First-principles data

Calculations on NbPd2CoSi4 (space group Pm) with DFT (r2SCAN) yield a volume of 14 Å³/atom.
Calculations on tetragonal CaIn2Sb (space group No. 123) with DFT (PBEsol) yield a volume of 26 Å³/atom.
Calculations on RhBiS (space group P213) (at 3 GPa) with PET-OMat-S (machine-learned potential) yield a volume of 19 Å³/atom.
Calculations on GaScAl2N4 (space group I-4m2) with TPSS yield a volume of 10 Å³/atom.
With DFT (PBEsol), we obtain for Cr2B (space group I4/mcm) (-2% biaxial strain in the (001) plane) a volume of 9 Å³/atom. Experiment gives unstrained Cr2B (I4/mcm) a volume of 9.67 Å³/atom (diffraction).
With MACE-MPA-0 (machine-learned potential), we obtain for Hf4CO (space group Pmmm) a volume of 16 Å³/atom.
Calculations on tetragonal Ba2CdN2 (space group No. 139) with DFT (r2SCAN) yield a volume of 24 Å³/atom.
Calculations on wolframite-type MgWO4 (space group P2/c) (+0.5% biaxial strain in the (001) plane) with DFT (r2SCAN) yield a volume of 11 Å³/atom. When unstrained MgWO4 (P2/c) is measured, the volume is 11.00 Å³/atom (diffraction).
With DFT (PBEsol), we obtain for Hf2Fe7 (space group C2/m) a volume of 13 Å³/atom.
With DFT (PBEsol), we obtain for hexagonal InPbSb (space group No. 186) ((0001) plane strained biaxially by +1.5%) a volume of 31 Å³/atom.
Calculations on hexagonal Zr3Co2Ga3 (space group No. 189) with DFT (PBEsol) yield a volume of 16 Å³/atom.
Calculations on orthorhombic MoAl (space group No. 51) with DFT (LDA) yield a volume of 15 Å³/atom.
With SevenNet-l3i5 (machine-learned potential), we obtain for wolframite-type FeVO4 (space group P2/c) a volume of 10 Å³/atom. Experiment gives FeVO4 (Cmcm) a volume of 11.86 Å³/atom (diffraction).
With DFT (PBEsol), we obtain for ScMn2Ga5 (space group I4/mmm) (spins alternating (100) planes) a volume of 15 Å³/atom.
Calculations on rhombohedral SrPdF6 (space group No. 166) with PET-MAD-S 1.6 (machine-learned potential) yield a volume of 13 Å³/atom.
With HISS, we obtain for tetragonal Ta5Re3 (space group No. 123) a volume of 17 Å³/atom.
Calculations on rhombohedral Au5Sn (space group No. 155) with DFT (PBEsol) yield a volume of 18 Å³/atom. When it is measured, the volume is 17.88 Å³/atom (diffraction).
With HSEsol, we obtain for orthorhombic Ni6Al5Si (space group No. 65) a volume of 11 Å³/atom.
With DFT (PBEsol), we obtain for cubic PdSe2 (space group No. 205) a volume of 19 Å³/atom. In the lab, PdSe2 (Pbca) shows a volume of 21.20 Å³/atom (diffraction).
Calculations on orthorhombic Sc2TaCo (space group No. 44) with HSEsol yield a volume of 18 Å³/atom.
With r²SCAN+D3(BJ)-ATM, we obtain for triclinic C22H32Se4 (space group No. 2) a volume of 9 Å³/atom.
With DFT (PBEsol), we obtain for LTO La2NiO4 (remark: doubtful: it relaxed to a cell whose proportions differ from the given one's by over 8%) a volume of 13 Å³/atom. Experimentally, La2NiO4 (Cmce) has a volume of 13.44 Å³/atom (diffraction).
Calculations on cubic NiTe2 (space group No. 205) with SCAN yield a volume of 21 Å³/atom. Experimentally, NiTe2 (P-3m1) has a volume of 22.94 Å³/atom (diffraction).
Calculations on cubic Ta15Ru (space group No. 221) (at a pressure of 10 GPa) with PET-OMAD-S (machine-learned potential) yield a volume of 17 Å³/atom.
With PET-MAD-S 1.6 (machine-learned potential), we obtain for orthorhombic BeCu2ZrS4 (space group No. 42) a volume of 18 Å³/atom.
With DFT (LDA), we obtain for rhombohedral In3Al2N4Sb (space group No. 160) (at a pressure of 4.5 GPa) a volume of 16 Å³/atom.
With HISS, we obtain for monoclinic ScO2 (space group No. 12) a volume of 10 Å³/atom.
Calculations on orthorhombic Sc2CuAgTe4 (space group No. 46) with DFT (r2SCAN) yield a volume of 26 Å³/atom.
With DFT (PBEsol), we obtain for tetragonal MoZn (space group No. 139) ((100) plane strained biaxially by -2%) a volume of 14 Å³/atom.
Calculations on rhombohedral Nb3Sb2 (space group No. 166) (at a pressure of 4 GPa) with DFT (r2SCAN) yield a volume of 21 Å³/atom.
With PET-OMat-S (machine-learned potential), we obtain for tetragonal MoB (space group No. 141) (ε_[001] = +1%, uniaxial) a volume of 10 Å³/atom. Experimentally, unstrained MoB (I41/amd) has a volume of 10.23 Å³/atom (diffraction).
Calculations on trigonal ordered Mg0.2Hg0.8S (space group No. 156) (P3m1 ordered phase, 20% dissimilar pairs) with hybrid DFT (HSE06) yield a volume of 25 Å³/atom.